Simulation summary

Compound, Space group, System, Method, Remark, Result, experimental value
SnCuAg2Se4 (100), "I-4, tetragonal", 14.7 Å thin film, DFT-PBEsol, -, average DOS within approximately ±0.2 eV of the Fermi level 0.532 states/eV per atom, -
Ni3Ir2 (10-11), "R-3m, rhombohedral", 9.1 Å thin film, DFT (LDA), -, average DOS within approximately ±0.2 eV of the Fermi level 1.878 states/eV per atom; spin polarization ratio near the Fermi energy -21.44 %; largest local magnetic moment (spin contribution) 0.574 Bohr magnetons, -
RuMgAs, "P4/nmm, tetragonal", "Co_{Ru}, substituted fraction x = 1/8", PBEsol+DMFT, -, max. long-lived d moment (PM state) 0.190 Bohr magnetons; max. d-shell μ_inst 1.417 Bohr magnetons, -
MoNbTaP3, "P3m1, trigonal", "Hf_{Ta}, substituted fraction x = 1/4", DFT-PBEsol, -, average DOS within approximately ±0.4 eV of the Fermi level 0.342 states/eV per atom, -
Al4CuNi2Pt (110), "P4mm, tetragonal", 4.1 Å thin film, hybrid DFT (HSE06), -, theoretical E_gap 0.00 eV, -
Mg6SiGe3, Amm2, -, LAK, doubtful: it includes the strain energy of another functional's geometry, formation energy -0.01 eV/atom, -
Zn3AgPt12, "P4/mmm, tetragonal", "neutral Ag_{Pt} (site 3 of 5), calculated in a cell of 32 atoms", DFT-PBEsol, -, average DOS within approximately ±0.4 eV of the Fermi level 0.754 states/eV per atom, -
Ag2Pt5Mg (100), "I4/mmm, tetragonal", 7.9 Å thin film, DFT (r2SCAN), -, ⟨dNN⟩ 2.727 Å; slab thickness between the outermost nuclei 6.183 Å; minimum interatomic distance 2.679 Å, -
Ni2SeTe2 (100), "P-1, triclinic", 10.9 Å thin film, HSEsol, -, average DOS within approximately ±0.2 eV of the Fermi level 0.392 states/eV per atom, -
BaCd, -, "(110) film, about 9 Å thick, with Ca for the outermost Ba", DFT (r2SCAN), -, average DOS within approximately ±0.2 eV of the Fermi level 0.789 states/eV per atom, -
Mg2LaSi2, I4/mmm, "As substituting for Si, 10% As", SG4, -, average DOS within approximately ±0.4 eV of the Fermi level 0.418 states/eV per atom, -
Sn6Ge2TeSe7, "I4/mmm, tetragonal", -, PET-OMAD-S (machine-learned potential), -, polycrystalline shear modulus in the Voigt-Reuss-Hill approximation 22.54 GPa; Young's modulus (Voigt–Reuss–Hill average) 59.50 GPa; ω_max(Γ) of the simulation cell 145.8 cm⁻¹; Poisson's ratio (Voigt–Reuss–Hill average) 0.320, -
Ba2CaNi3Sn3Ge6, Fmm2, -, DFT-PBEsol, -, average DOS within approximately ±0.4 eV of the Fermi level 0.395 states/eV per atom; alloy formation enthalpy from the I4mm parent compounds BaNiSnGe2 and CaNiSnGe2 3.988 meV atom⁻¹, -
hexagonal NiAgO2, "P6_3/mmc, hexagonal", -, PBEsol+DMFT, -, max. long-lived d moment (PM state) 1.050 Bohr magnetons; max. d-shell μ_inst 1.528 Bohr magnetons, -
Li2RbKTe2, "P4mm, tetragonal", -, DFT-PBEsol, -, θD from the mean sound velocity 191.0 K, -
Ni2GeO4, "Fd-3m, cubic", "Se_{Ni}, substituted fraction x = 1/8", DFT-PBEsol, -, theoretical energy of the lowest unoccupied state relative to the highest occupied state 0.000 eV, -
ordered Sn0.5Ge0.5Se, "P2_1/c, monoclinic", "two-dimensional crystal, 1-layer", rVV10, doubtful: it relaxed to a cell whose proportions differ from the given one's by over 8%, E_vac − E_VBM 4.66 eV, -
Zr2Hf3N4, "C2/m, monoclinic", "C_{N} (next to 5 Hf and 1 Zr), 25% C substitution", DFT-PBEsol, -, average DOS within approximately ±0.4 eV of the Fermi level 0.355 states/eV per atom, -
Ba2PdO3, Immm, "(001) surface, 13.2 Å film", MACE-MPA-0 (machine-learned potential), -, surface energy γ 0.49 J m-2, -
TiHf3Sc6N8, "Cm, monoclinic", -, GAM, doubtful: it includes the strain energy of another functional's geometry, alloy formation enthalpy from the R-3m parent compounds Sc3Hf2N4 and Sc3Ti2N4 2.238 meV atom⁻¹, -
CuP2BiSe6, "R-3, rhombohedral", -, PET-OMAD-S+D3(BJ) (machine-learned potential), -, V/N 22.6 Å^3/atom, "CuP2BiSe6 (P-31c): volume 24.57 Å³/atom (293 K, diffraction)"
In2PdSc (110), "C2/m, monoclinic", 11.2 Å thin film, DFT-PBEsol, -, work function Φ 3.99 eV, -
Cr2Zr2HfN5, "C2/m, monoclinic", "neutral V_{Zr}, calculated in a cell of 30 atoms", DFT (r2SCAN), -, average DOS within approximately ±0.4 eV of the Fermi level 0.226 states/eV per atom; spin polarization ratio near the Fermi energy 5.54 %; net spin magnetization integrated over the cell 16.54 Bohr magnetons; largest local magnetic moment (spin contribution) 2.748 Bohr magnetons, -
Pt2AuCu, R-3m, "(10-10) surface, 8.0 Å film", hybrid DFT (HSE06), doubtful: it includes the strain energy of another functional's geometry, surface energy γ 1.62 J m-2, -